At the r2SCAN meta-GGA level, Y8CAs3S3 (R-3m) shows an energy of formation of -1.7 eV per atom.
According to r2SCAN meta-GGA, Zr2FeSb (P21/m) has a mean spins with what they induce (Fe) of 1.35 μB.
At the r2SCAN meta-GGA level, Al2GaMg (P4/mmm, no. 123) shows a nearest neighbours (Al–Al) of 2.88 Å and a nearest neighbours (Mg–Ga) of 2.88 Å.
According to r2SCAN shifted to the HSE06 gap+SOC, Bi2AcLi2Cs (P-3m1, no. 164) has a computed onset above band gap of 0.34 eV, an onset of direct absorption at 10 per μm of 1.39 eV, a direct absorption at 589 nm of 29 per μm and an efficiency of an ideal solar cell 0.5 μm thick by direct absorption of 14.3 %.
At the r2SCAN meta-GGA level, BiBO3 (Pna21) shows a volume of 13 Å³ per atom. When BiBO3 (P21/c) is measured, the volume is 13.07 Å³/atom (diffraction).
At the r2SCAN meta-GGA level, AlZn3Ca3 (C2/m, no. 12) shows an elastic constant (C46) of 3.5 GPa.
At the r2SCAN+U level, ReCeRa2O6 (Fm-3m, no. 225) shows a net moment of 0.0 μB per atom.
At the r2SCAN+SOC level, Cs2SnF4 (Cmcm) shows a valence spin splitting of 0.00 meV, a valence spin splitting coefficient α of 0.00 eV Å, a conduction spin splitting of 0.00 meV and a conduction spin splitting coefficient α of 0.00 eV Å.